Simulation summary

| crystal | symmetry | case | theory | remark | calculated E_g^dir [eV] | lab value |
|---|---|---|---|---|---|---|
| SnGeSi | C2/m | - | DFT-PBE | doubtful: the gap is so narrow that the bands may be crossed or inverted | 0.316 | - |
| zinc blende CdTe(110) | - | d_slab = 4.7 Å | PBEsol+D3(BJ) | - | 2.185 | bulk CdTe (cubic, F-43m): band gap 1.45 eV |
| 3R-MoSSe | R3m | sheet, 2 layers | DFT-PBE | - | 0.957 | - |
| GeSi5 | Imm2 | - | PBE0@PBE | - | 2.277 | - |
| In2Ga3P5(11-20) | R3m | d_slab = 4.0 Å | DFT (LDA) | - | 1.957 | Ga0.6In0.4P (alloy, F-43m): band gap 1.85 eV (approximate, 30-35 nm film made by In ion implantation into GaP(111) and annealing) |
| In2AlP3(010) | Cc | d_slab = 7.0 Å | HSE06@PBE | - | 2.248 | - |
| MgZn4O5 | I4/mmm | (110) surface, 4.3 Å film | r2SCAN+D3(BJ)-ATM | - | 2.244 | Zn0.8Mg0.2O (alloy, Fm-3m): smallest direct gap 4.73 eV (film, abstract says band gap) |
| diamond cubic Si(111) | Fd-3m | 12.6 Å thick hydrogen-passivated film | DFT-r2SCAN | - | 2.008 | bulk Si (Fd-3m): smallest direct gap 3.4 eV (300 K) |
| 2H-GaSb(10-10) | - | d_slab = 11.2 Å | DFT-PBEsol | - | 0.604 | GaSb (P63mc): band gap 0.84 eV (nanostructure, monochromated valence EELS onset) |
| 2H epsilon-GaSe | - | two-dimensional (2D) nanosheet, 4L | HSE06@PBE | - | 1.819 | bulk GaSe (ε, P-6m2): smallest direct gap 2.03 eV (single crystal, optical absorption) |
| tetragonal rutile SnO2(100) | - | d_slab = 9.7 Å | PBE+D3(BJ) | - | 1.243 | bulk SnO2 (rutile, P42/mnm): band gap 3.5 eV |
| SnSSe | Pm | two-dimensional (2D) nanosheet, 1-layer slab | HSE06@PBE | - | 1.653 | - |